PBEsol gives HfTaN (Pmn2_1, #31) a bulk resistivity at room temperature of 31.0 micro-ohm cm. r²SCAN gives MgScAgNi (F-43m, #216) a bulk resistivity at room temperature of 13.1 micro-ohm cm. PBEsol gives NbNiB (P-62m, #189) (remark: doubtful) a bulk resistivity at room temperature of 93.2 micro-ohm cm. r²SCAN gives Ti6CuPd (Pm-3, #200) a bulk resistivity at room temperature of 78.2 micro-ohm cm. r²SCAN gives PtRh2 (Cmcm, #63) a bulk resistivity at room temperature of 17.6 micro-ohm cm. r²SCAN gives Ir3Ru (P4/mmm, #123) a bulk resistivity at room temperature of 6.3 micro-ohm cm. Experimentally, TiAl (P4/mmm) has a resistivity of 31 μΩ cm (295 K). r²SCAN predicts that titanium aluminide (Pmma, #51) has a bulk resistivity at room temperature of 29.7 micro-ohm cm. r²SCAN predicts that Ca2NiAuN (P4/mmm, #123) has a bulk resistivity at room temperature of 16.5 micro-ohm cm. PBEsol gives LaAuGaAl2 (Imm2, #44) a bulk resistivity at room temperature of 16.9 micro-ohm cm. r²SCAN gives Ca2Pd2In (Immm) (on the lattice of Ca2Pd2Ag) a bulk resistivity at room temperature of 12.9 micro-ohm cm. As measured, CoGe2 (phase not stated) has a resistivity of 35 μΩ cm. r²SCAN gives cobalt digermanide (Pnnm, #58) a bulk resistivity at room temperature of 29.9 micro-ohm cm. PBEsol gives PtPd6Au (Fm-3m, #225) a bulk resistivity at room temperature of 9.0 micro-ohm cm. PBEsol predicts that TiNbMo3 (R3m) has a bulk resistivity at room temperature of 10.7 micro-ohm cm. r²SCAN predicts that SrLaNi4 (F-43m, #216) has a bulk resistivity at room temperature of 53.9 micro-ohm cm. PBEsol gives Au3Pd2In (P-6m2) a bulk resistivity at room temperature of 6.6 micro-ohm cm. PBEsol predicts that ZrCoGe2Si2 (R3m, #160) has a bulk resistivity at room temperature of 20.9 micro-ohm cm. PBEsol predicts that CdY4Zn2Al (R-3m, #166) has a bulk resistivity at room temperature of 64.0 micro-ohm cm. PBEsol gives Sc2In2O (R-3m) a bulk resistivity at room temperature of 17.1 micro-ohm cm. r²SCAN predicts that La2Zn3NiAl2 (P3m1) has a bulk resistivity at room temperature of 53.0 micro-ohm cm. PBEsol gives HfNbC (Pmn21) a bulk resistivity at room temperature of 28.7 micro-ohm cm. PBEsol gives Ba4CuZn (P4/mmm, #123) (at the lattice parameters of Ba4AgZn) a bulk resistivity at room temperature of 69.9 micro-ohm cm. r²SCAN gives MgCu3 (I4/mmm, #139) a bulk resistivity at room temperature of 3.5 micro-ohm cm. PBEsol gives CaRhGe3 (I4mm) a bulk resistivity at room temperature of 29.0 micro-ohm cm. r²SCAN gives BaPdGa3 (I4mm) a bulk resistivity at room temperature of 23.4 micro-ohm cm. r²SCAN predicts that Nb4Rh (R-3m) has a bulk resistivity at room temperature of 23.7 micro-ohm cm. PBEsol predicts that Zr3Mo (Cmmm) (on the lattice of Ta3Mo) has a bulk resistivity at room temperature of 36.9 micro-ohm cm. r²SCAN gives Pt2CuZn (Pmmm, #47) a bulk resistivity at room temperature of 4.0 micro-ohm cm. r²SCAN gives MoP (P-6m2) (-2% biaxial strain in the (11-20) plane) a bulk resistivity at room temperature of 10.5 micro-ohm cm. r²SCAN predicts that Rh3Zn (P6_3/mmc, #194) has a bulk resistivity at room temperature of 30.4 micro-ohm cm. r²SCAN gives barium monosilicide (Pnma, #62) (remark: doubtful) a bulk resistivity at room temperature of 67.4 micro-ohm cm. r²SCAN gives ordered Hf0.5Ti0.5Mo (Fm-3m, #225) (remark: doubtful) a bulk resistivity at room temperature of 33.9 micro-ohm cm. r²SCAN gives Au2PtIn (I4/mmm, #139) a bulk resistivity at room temperature of 13.2 micro-ohm cm.